Calculated properties

compound & symmetry & case & measured & theory & remark & result \\
\hline
trigonal TiMo3S7Te & P3m1, no. 156 & - & - & DFT (LDA) & doubtful: the smearing may have much effect on the result & largest spin moment on one atom 0.002 μB \\
β-Co2As2O7 & C2/m & (110) surface, 9.9 Å film & - & DFT-HSE06 & - & largest spin moment on one atom 2.731 μB \\
SrRhF6 & R-3m & (11-20) surface, 10.8 Å film & - & DFT-HSE06 & - & largest spin moment on one atom 0.687 μB \\
MnFe2Al & I4/mmm & - & - & DFT-r2SCAN & - & largest spin moment on one atom 2.663 μB \\
Na15PbLi16S16 & I4mm & - & - & DFT-r2SCAN & - & largest spin moment on one atom 0.317 μB \\
monoclinic SrAgCrSe3 & P21/m, no. 11 & - & - & r2SCAN+rVV10 & - & largest spin moment on one atom 3.087 μB \\
rhombohedral MgNi3F8 & R-3m, no. 166 & - & - & DFT-HSE06 & - & largest spin moment on one atom 1.728 μB \\
monoclinic ScVP2O8 & C2/m, no. 12 & - & - & DFT-PBEsol & - & largest spin moment on one atom 1.450 μB \\
cubic neodymium phosphide & Fm-3m, no. 225 & - & ordered moment 1.8 μB (cubic, for Nd, 4.2 K) & BEEF-vdW & - & largest spin moment on one atom 2.911 μB \\
tetragonal Cs2VF4(001) surface & I4/mmm, no. 139 & slab thickness = 7.3 Å & - & vdW-DF2 & not the ground state; doubtful: the k-mesh, or the interpolation on it, may be too coarse & largest spin moment on one atom 2.605 μB \\
W2IrRh & - & (110) film, about 8 Å thick, with Co for the outermost Rh & - & HSEsol & doubtful & largest spin moment on one atom 1.788 μB \\
trigonal FeNiTe & P-3m1, no. 164 & 2D form, 2-layer stack & - & rVV10 & doubtful: differences from other cells or methods may come from unequal k-meshes, smearings or other settings & largest spin moment on one atom 2.424 μB; magnetocrystalline anisotropy (positive for an easy axis) 0.007 meV/atom; magnetocrystalline anisotropy per area of the film (positive for an easy axis) 0.093 mJ/m² \\
orthorhombic LFP & Cmcm, no. 63 & - & LiFePO4 (olivine, Pnma): ordered moment 3.93 μB (single crystal, for Fe, 10 K, single-crystal neutron diffraction) & DFT-r2SCAN & - & largest spin moment on one atom 3.533 μB \\
trigonal PbMn2Cl6(11-20) surface & P-31m, no. 162 & slab thickness = 12.9 Å & - & HISS & doubtful: the result may have an error that comes from the set-up or the analysis & largest spin moment on one atom 4.629 μB \\
triclinic CaHCl2 & P-1, no. 2 & Te at the Cl position (site 1 of 2), substitution level 1/20 & - & DFT-HSE06 & doubtful: two programs disagree under PBEsol & largest spin moment on one atom 0.673 μB \\
trigonal Ca2MnI6 & P-31m, no. 162 & 2D form, 2-layer stack & - & HSEsol & - & largest spin moment on one atom 4.712 μB \\
NiPSe3 & R-3 & sheet, 2 layers & - & HSE06+D3 & not the ground state & largest spin moment on one atom 1.480 μB \\
orthorhombic SrYAuSe3 & Cmcm, no. 63 & P at the Se position (6-fold site), substitution level 1/18 & - & CAM-B3LYP & - & largest spin moment on one atom 0.311 μB \\
CsKMnCl4Br2 & I-4m2 & - & - & DFT-HSE06 & - & largest spin moment on one atom 3.326 μB \\
Cs2UI5Br & I4mm & - & - & DFT-r2SCAN & - & largest spin moment on one atom 2.129 μB; energy of mixing from Cs2UBr6 and Cs2UI6 in the Fm-3m structure -18.10 meV/atom \\
tetragonal LuCr4Al8 & I4/mmm, no. 139 & - & - & mBEEF & doubtful & largest spin moment on one atom 1.102 μB \\
GdO2 & C2/m & - & - & DFT-HSE06 & - & largest spin moment on one atom 6.926 μB \\
NiTa2O6 & P42/mnm & (100) surface, 7.1 Å film & - & DFT-PBEsol & - & largest spin moment on one atom 1.554 μB \\
elpasolite Rb2NaVF6 & - & - & - & DFT-HSE06 & - & largest spin moment on one atom 1.654 μB \\
Ta2VO6 & P-31m & - & - & PBEsol+U & - & largest spin moment on one atom 2.652 μB \\
orthorhombic FeCu3O6 & Cmmm, no. 65 & F at the O position (4-fold site), substitution level 1/18 & - & DFT-r2SCAN & not the ground state & largest spin moment on one atom 3.969 μB \\
tetragonal BaCaCuBiO5 & P4mm, no. 99 & - & - & DFT-PBEsol & - & largest spin moment on one atom 0.000 μB \\
YRuO3 & Pnma & (001) surface, 5.1 Å film & - & HSEsol & - & largest spin moment on one atom 1.861 μB \\
trigonal KAg2FeV2O8 & P-3, no. 147 & - & ordered moment 3 μB (for Fe, 1.5 K, neutron powder diffraction) & DFT-PBEsol & not the ground state & largest spin moment on one atom 3.827 μB \\
trigonal IrCoPbO6 & P-31m, no. 162 & - & - & DFT-HSE06 & - & largest spin moment on one atom 0.930 μB \\
trigonal VInSbF6 & P3, no. 143 & - & - & vdW-DF & - & largest spin moment on one atom 2.677 μB \\
trigonal RbIrPoO6 & P312, no. 149 & - & - & DFT (LDA) & doubtful: the moment doesn't fit the electron count, so bands are partly filled on this k-mesh & largest spin moment on one atom 0.526 μB \\